First-principles data

Compound, Symmetry, Case, Method, Volume [Å³/atom], experiment
tetragonal WO₃, "P4/ncc, No. 130", +3.6% equibiaxial strain in (001), r2SCAN, 14, unstrained WO3 (P4/ncc): volume = 13.74 Å³/atom (diffraction)
Cd₂PF, "R-3m, No. 166", -, PBEsol, 18, -
HfTiN, "Pmn2₁, No. 31", uniaxial strain ε = +1.6% along [010], PET-OMat-S (machine-learned potential), 14, -
Ru₂NiAl₃, "Cmmm, No. 65", +1.5% equibiaxial strain in (001), SevenNet-l3i5 (machine-learned potential), 13, -
phi-AgIn₂, -, +2.4% equibiaxial strain in (100), PBE, 24, unstrained AgIn2 (I4/mcm): volume = 22.17 Å³/atom (diffraction)
FePtNi₆, "Cmcm, No. 63", -0.75% equibiaxial strain in (010), PBEsol, 11, -
CdHf₃O₄H₆, "Fm-3m, No. 225", at p = 12 GPa, PBEsol, 9, -
ordered WS₁.₂₅Se₀.₇₅, "Pm, No. 6", -, PBE+D3(BJ), 18, -
PbSb2Nb2O9, I4/mmm, -, PBE+D3(BJ), 13, -
Al₆P₅As, "P-4m2, No. 115", -, PET-OMat-S (machine-learned potential), 21, -
Cs₂NaLaCl₆, "P4/mmm, No. 123", -, r2SCAN, 34, -
Pb₂NbZrO₆, "Fm-3m, No. 225", -, r2SCAN, 14, -